First-principles data

When Sc4SbTe4 (space group C2/m) (-1% uniaxial strain along [001]) is calculated with r2SCAN+D3(BJ)-ATM, the atomic volume is 27.4 Å^3/atom.
We ran GGA-PBEsol on Au$_{3}$P$_{2}$ (space group P$\bar{4}$m2) and found that its atomic volume is 17.7 Å^3/atom.
We ran SevenNet-0 (machine-learned potential) on AgTlGeF$_{6}$ (space group P312) (-3% biaxial strain in the (0001) plane) and found that its atomic volume is 18.7 Å^3/atom.
We ran r2SCAN meta-GGA on BiAgSeS (space group P3m1) and found that its atomic volume is 26.1 Å^3/atom.
When Mg$_{3}$BN$_{3}$ (space group P6$_{3}$/m) (at 3 GPa) is calculated with GGA-PBEsol, the atomic volume is 9.9 Å^3/atom. As measured, Mg3BN3 (P63/mmc) at ambient pressure has a volume of 12.46 Å³/atom (diffraction).
We ran SG4 on Ti$_{5}$VC$_{3}$ (space group P31m) and found that its atomic volume is 12.5 Å^3/atom.
We ran DFT-LDA on ZnIn$_{2}$GeN$_{4}$ (space group Pm) and found that its atomic volume is 13.2 Å^3/atom.
When fluorite-type AuIn$_{2}$ (+0.75% uniaxial strain along [110]) is calculated with CHGNet 0.3.0 (machine-learned potential), the atomic volume is 25.0 Å^3/atom. Experimentally, unstrained AuIn2 (Fm-3m) has a volume of 22.91 Å³/atom (diffraction).
We ran HSE06 hybrid DFT on ZnPt$_{2}$In (space group Pmm2) (+0.5% biaxial strain in the (010) plane) and found that its atomic volume is 16.2 Å^3/atom.
We ran HSE06 hybrid DFT on MgRuPdIn (space group F$\bar{4}$3m) (-0.8% biaxial strain in the (111) plane) and found that its atomic volume is 15.7 Å^3/atom.
We ran PET-OMAD-S (machine-learned potential) on LiBeAs (space group P63mc) and found that its atomic volume is 13.2 Å^3/atom. Experimentally, LiBeAs (P4/nmm) has a volume of 14.57 Å³/atom (diffraction).
We ran DFT-LDA on Sr$_{2}$FeH$_{6}$ (space group Fm$\bar{3}$m) and found that its atomic volume is 10.7 Å^3/atom.
When Ca3Cd2Cu2As4 (space group P-3m1) (-1.5% biaxial strain in the (11-20) plane) is calculated with DFT-LDA, the atomic volume is 20.0 Å^3/atom.
We ran r2SCAN+D4 on NaCuC2 (space group P4/mmm) (+0.5% uniaxial strain along [100]) and found that its atomic volume is 16.8 Å^3/atom.
When ordered AlP$_{0.25}$As$_{0.75}$ (space group R3m) (at 4 GPa) is calculated with GGA-PBEsol, the atomic volume is 21.2 Å^3/atom.
When RuPt5 (space group Cmmm) is calculated with HSE06 hybrid DFT, the atomic volume is 14.8 Å^3/atom.
We ran PET-OMAD-S (machine-learned potential) on Ca$_{2}$Ga$_{3}$Ge (space group Cm) and found that its atomic volume is 20.6 Å^3/atom.
When Y$_{6}$C$_{2}$NO$_{3}$ (space group C2/m) (at 4 GPa) is calculated with r2SCAN-L, the atomic volume is 14.5 Å^3/atom.
When Mn2AlB2 MAB phase (space group Cmmm) (+2% uniaxial strain along [100]) is calculated with r2SCAN meta-GGA, the atomic volume is 9.0 Å^3/atom. Experimentally, unstrained Mn2AlB2 (Cmmm) has a volume of 9.35 Å³/atom (diffraction).
When Sn$_{2}$GeSiO$_{8}$ (space group Cmm2) is calculated with r2SCAN meta-GGA, the atomic volume is 10.2 Å^3/atom.
When Al$_{2}$BAs$_{3}$ (space group Imm2) (+0.5% biaxial strain in the (100) plane) is calculated with r2SCAN meta-GGA, the atomic volume is 19.8 Å^3/atom.
We ran GAM on TaZr$_{2}$W$_{2}$Mo (space group Amm2) and found that its atomic volume is 18.1 Å^3/atom.
When Mg2CuAlSe4 (space group I-42m) (+1.5% biaxial strain in the (100) plane) is calculated with AM05, the atomic volume is 24.1 Å^3/atom.
We ran PBEsol+D3(BJ) on Al$_{5}$BiAs$_{2}$Se$_{3}$ (space group Pmm2) and found that its atomic volume is 24.5 Å^3/atom.
When NbVW2 (space group Cmmm) is calculated with DFT-LDA, the atomic volume is 15.0 Å^3/atom.
When CdS (space group P3121) is calculated with Stillinger-Weber (force field), the atomic volume is 24.3 Å^3/atom. In the lab, CdS (F-43m) shows a volume of 24.81 Å³/atom (diffraction).
We ran GGA-PBEsol on YNi$_{2}$Zn (space group P6$_{3}$/mmc) and found that its atomic volume is 15.8 Å^3/atom.
When Ba$_{2}$SrMoO$_{6}$ (space group Fm$\bar{3}$m) is calculated with WC, the atomic volume is 15.7 Å^3/atom.
When Zn$_{4}$GeSe$_{5}$ (space group I4) is calculated with PET-OMAD-S (machine-learned potential), the atomic volume is 20.0 Å^3/atom.
When B$_{6}$As$_{3}$PSb$_{2}$ (space group P1) is calculated with PET-OMat-S (machine-learned potential), the atomic volume is 14.9 Å^3/atom.
We ran GFN1-xTB (tight binding) on ordered Sn$_{0.5}$Ge$_{0.5}$ (space group P6$_{3}$mc) (-0.5% uniaxial strain along [0001]) and found that its atomic volume is 28.2 Å^3/atom.
When LT-ZrMo$_{2}$O$_{8}$ is calculated with r2SCAN+D3(BJ)-ATM, the atomic volume is 18.0 Å^3/atom. In experiments on ZrMo2O8 (Pmn21), the volume is 17.87 Å³/atom (diffraction).